First-principles data

Nd2O2Te in I4/mmm
functional: r2SCAN
remark: without LO-TO splitting
top optical phonon: 479 cm-1

strontium iridium tantalum oxide (Sr2IrTaO6) in C2/m
functional: r2SCAN
remark: without LO-TO splitting
top optical phonon: 843 cm-1

Mg3Ni5O8 in R-3m
functional: r²SCAN+U
remark: without LO-TO splitting
top optical phonon: 564 cm-1

gallium aluminum nitride (Ga2AlN3) in Imm2
functional: r2SCAN
remark: without LO-TO splitting
top optical phonon: 714 cm-1

Ba3Gd2O7 in I4/mmm
functional: r2SCAN
remark: has imaginary modes; without LO-TO splitting
top optical phonon: 501 cm-1

lanthanum gallium telluride (La5GaTe8) in I-4
functional: r²SCAN+rVV10
remark: without LO-TO splitting
top optical phonon: 134 cm-1

ordered CdTe0.5S0.5 in P3m1
functional: r²SCAN+rVV10
remark: without LO-TO splitting
top optical phonon: 261 cm-1

(NH4)3Ta2(NH)3Cl7 in Cmcm
functional: r²SCAN+rVV10
remark: has imaginary modes; without LO-TO splitting
top optical phonon: 3527 cm-1

LiMnFeF6 in P321
functional: r²SCAN+U
remark: without LO-TO splitting
top optical phonon: 547 cm-1

BaCaFe4O8 in P-31m
functional: PBEsol+U
remark: without LO-TO splitting
top optical phonon: 787 cm-1

GaSiS3 in P-31m
functional: r²SCAN+rVV10
remark: without LO-TO splitting
top optical phonon: 591 cm-1

RhSi2O(PO4)3 in P321
functional: r2SCAN
remark: without LO-TO splitting
top optical phonon: 1276 cm-1

hexagonal GeSb4Te7 in P-3m1
functional: r²SCAN+rVV10
remark: without LO-TO splitting
top optical phonon: 174 cm-1

strontium erbium oxide (SrEr2O4) in Pnma
functional: r2SCAN
remark: without LO-TO splitting
top optical phonon: 624 cm-1

CdSb2 in Pna21
functional: r²SCAN+rVV10
remark: without LO-TO splitting
top optical phonon: 185 cm-1

CuZnP4O12 in C2/c
functional: r2SCAN
remark: without LO-TO splitting
top optical phonon: 1333 cm-1

Ba2FeSbO6 in Fm-3m
functional: r²SCAN+U
remark: without LO-TO splitting
top optical phonon: 708 cm-1

indium bismuth antimonide (In2BiSb) in I-42d
functional: r²SCAN+rVV10
remark: without LO-TO splitting
top optical phonon: 174 cm-1

cesium platinum oxide (Cs2Pt3O8) in C2/m
functional: r2SCAN
remark: without LO-TO splitting
top optical phonon: 631 cm-1

double perovskite LiBa2ReO6 in Fm-3m
functional: r2SCAN
remark: without LO-TO splitting
top optical phonon: 812 cm-1

KNbSi2O7 in P4bm
functional: r2SCAN
remark: without LO-TO splitting
top optical phonon: 1221 cm-1

lanthanum iridium fluoride (LaIrF7) in P2_1/c
functional: r2SCAN
remark: without LO-TO splitting
top optical phonon: 653 cm-1

CuSnAsS4 in Imma
functional: r2SCAN
remark: has imaginary modes; without LO-TO splitting
top optical phonon: 349 cm-1

Na4NiTeO6 in P-1
functional: r²SCAN+U
remark: without LO-TO splitting
top optical phonon: 678 cm-1

zinc cobalt iron oxide (ZnCoFe4O8) in F-43m
functional: r²SCAN+U
remark: without LO-TO splitting
top optical phonon: 663 cm-1
lab value: ZnCoFe4O8 (alloy, Fd-3m): highest zone-centre phonon = 683 cm⁻¹ (nanostructure, Raman)

Ca2(O2)Br3 in C2/m
functional: r²SCAN+rVV10
remark: without LO-TO splitting
top optical phonon: 1161 cm-1

HgGeSe in P3m1
functional: r²SCAN+rVV10
remark: without LO-TO splitting
top optical phonon: 272 cm-1

strontium bismuth ruthenium oxide (Sr2BiRuO6) in P2_1/c
functional: r2SCAN
remark: without LO-TO splitting
top optical phonon: 660 cm-1

Y-Cu compound YCu2 in Imma
functional: r2SCAN
remark: without LO-TO splitting
top optical phonon: 204 cm-1

anti-bixbyite Zn3N2
functional: r2SCAN
remark: without LO-TO splitting
top optical phonon: 566 cm-1

CaGa2S4 in Cccm
functional: r2SCAN
remark: without LO-TO splitting
top optical phonon: 414 cm-1

MnHfTiO6 in P42nm
functional: r²SCAN+U
remark: without LO-TO splitting
top optical phonon: 806 cm-1